| Formula | Space group | System | experiment | Theory | Remark | Result |
|---|---|---|---|---|---|---|
| Sr2ZrNbO6 | P4/mmm | at a pressure of 2 GPa | - | LDA | - | volume per atom 13.1 Å^3/atom |
| PbMgSe2 | P3m1 | using the PbCdSe2 cell parameters | - | PET-MAD-S 1.6+D3(BJ) (machine-learned potential) | without LO-TO splitting | highest Γ-point phonon frequency 265 cm^-1 |
| Ba3FeVO7 | I4mm | - | - | PBE+U | - | maximum site-projected spin moment 4.160 μB |
| Sb2STe2 | R3m | at a pressure of 3 GPa | - | GW (G0W0 from PBE) | doubtful: the step to a band edge, which was taken from another method's bands, may not hold here | calculated lowest direct bandgap 0.278 eV |
| ScMnCo | Imma | - | - | BLYP | not the ground state | density of states N(E) averaged over approximately EF ± 0.2 eV 0.908 states/eV per atom; spin polarization P close to the Fermi level 4.40 %; maximum site-projected spin moment 0.900 μB |
| BST50 (BaSrTi2O6) | Pm | - | BaSrTi2O6 (alloy, Pm-3m): smallest direct gap = 3.96 eV (film, optical transmittance) | PBEsol | - | calculated lowest direct bandgap 2.347 eV |
| SnGe2O6 | C222 | - | - | PBEsol0 | - | calculated E_gap 4.96 eV |
| scandium aluminate (ScAlO3) | C2/m | (001) in-plane biaxial strain of -2.25% | unstrained ScAlO3 (Pnma): volume = 9.30 Å³/atom (293 K, diffraction) | rigid-ion Morse (force field) | - | volume per atom 10.1 Å^3/atom |
| TiMoN2 | P4/mmm | - | - | revTPSS | - | calculated E_gap 0.00 eV |
| ordered Ta0.5Nb0.5C | P-6m2 | using the TaNbN2 cell parameters | - | r2SCAN | - | density of states N(E) averaged over approximately EF ± 0.2 eV 0.477 states/eV per atom; average vF 4.683 10⁵ m/s |
| cuprous oxide (Cu2O) | Pn-3m | ε_[111] = +3%, uniaxial | - | PBE+D3 | - | E(ε) − E(0) 0.119 meV/atom; uniaxial stress (tension positive) -0.022 GPa |
| GaAlNAs | Pmm2 | - | - | PBE | - | density of states N(E) averaged over approximately EF ± 0.2 eV 0.155 states/eV per atom; average vF 4.602 10⁵ m/s |